DFT results

Calculations on CSi9 [I-4] with PET-OMat-S (machine-learned potential) yield a ΔH_f of 0.06 eV per atom.
Calculations on Mg2AsBr [R3m] (under 6 GPa pressure) with GW (G0W0@PBEsol) yield a theoretical smallest direct gap of 0.978 eV.
With DFT-PBE, we obtain for WRe [Cmmm] ((100) biaxial strain, ε = -2%) a DOS within ~0.2 eV of E_F of 0.828 states/eV per atom, an average electron speed at the Fermi level of 7.065 10⁵ m/s, a strain energy per atom of 17.38 meV/atom and a half-trace of the in-plane stress tensor (compression negative) of -9.077 GPa.
With DFT-PBEsol, we obtain for a free-standing 2D crystal of ordered InGa0.5Al0.5Se3 (biaxial strain ε_∥ = +1.5%) a hole eff. mass (directional harmonic avg.) of 0.493 mₑ, a strain energy per atom of 1.849 meV/atom and an avg. in-plane σ_2D (tension > 0) of 0.531 N/m.
With SevenNet-l3i5 (machine-learned potential), we obtain for InAlO3 [R32] a ΔH_f of -2.20 eV per atom.
With WC, we obtain for W2MnFe [P4/mmm] (fixed V2MnFe cell) a DOS within ~0.2 eV of E_F of 1.010 states/eV per atom, a spin polarization near the Fermi level of 27.71 % and a maximum local spin moment of 1.429 μB.
Calculations on Pb3ZnTe4 [Cmmm] with PET-MAD-S 1.6 (machine-learned potential) yield a volume per atom of 32.2 Å^3/atom.
Calculations on ordered Ge1.5Si1.5N4 [R3] ((10-10) biaxial strain, ε = +1.2%) with DFT-PBE yield a half-trace of the in-plane stress tensor (compression negative) of 5.136 GPa.
Calculations on Ta2W2Se5Te3 [P3m1] (-1.5% biaxial strain in the (0001) plane) with PBE+D3(BJ) yield a strain energy per atom of 3.557 meV/atom and a half-trace of the in-plane stress tensor (compression negative) of -1.981 GPa.
With DFT-r2SCAN, we obtain for Cu2AuIn2 [P3m1] (-2% biaxial strain in the (10-10) plane) a DOS within ~0.2 eV of E_F of 0.244 states/eV per atom.
Calculations on ScAl3O6 [Cm] ((100) biaxial strain, ε = +3.6%) with DFT-PBEsol yield a volume per atom of 10.7 Å^3/atom.
With LAK, we obtain for a sheet of PtSe2 an EA of 4.35 eV.
Calculations on CuPbAs [P42/mmc] with optB88-vdW yield a volume per atom of 28.3 Å^3/atom.
Calculations on Be2ZnBr6 [C222] with HSE06@PBE yield a theoretical VBM–CBM gap of 4.87 eV.
Calculations on TiTaMo6 [P4/mmm] with DFT-PBE yield a DOS within ~0.2 eV of E_F of 0.583 states/eV per atom.
With rev-vdW-DF2, we obtain for MnZnPBr [R3m] a lattice parameter a of 3.828 Å, a c of 19.35 Å, a ρ_calc of 4.689 g cm⁻³ and a mean nearest-neighbor separation of 2.519 Å.
With DFT-PBE, we obtain for PtCu5 [Pmmm] a volume per atom of 12.7 Å^3/atom.
With PET-OMat-S+D3(BJ) (machine-learned potential), we obtain for Li2TaNbO6 [R3] (-1.5% biaxial strain in the (0001) plane, other dimensions held) a strain energy per atom of 5.259 meV/atom and a half-trace of the in-plane stress tensor (compression negative) of -5.126 GPa.
As measured, MgY (Pm-3m) has a = 3.797 Å (diffraction). Calculations on B2 MgY with DFT-PBE yield a lattice parameter a of 3.801 Å, a ρ_calc of 3.424 g cm⁻³ and a mean nearest-neighbor separation of 3.292 Å.
Calculations on purple plague (AuAl2) [Fm-3m] (+1.5% axial strain in the [001] direction) with DFT-PBEsol (remark: without LO-TO splitting) yield a highest optical phonon frequency at Γ of 270 cm^-1.
With revTPSS, we obtain for ScBN2 [P3m1] a volume per atom of 10.3 Å^3/atom.
With DFT-PBEsol, we obtain for Co3Pb2S2 [R-3m] a volume per atom of 16.1 Å^3/atom.
Calculations on Ge2SiC [Cm] with LAK yield a DOS within ~0.2 eV of E_F of 0.115 states/eV per atom.
Calculations on MnCo3O6 [Cmmm] with PBE+U yield a net magnetic moment μ of 0.00 Bohr magnetons per atom.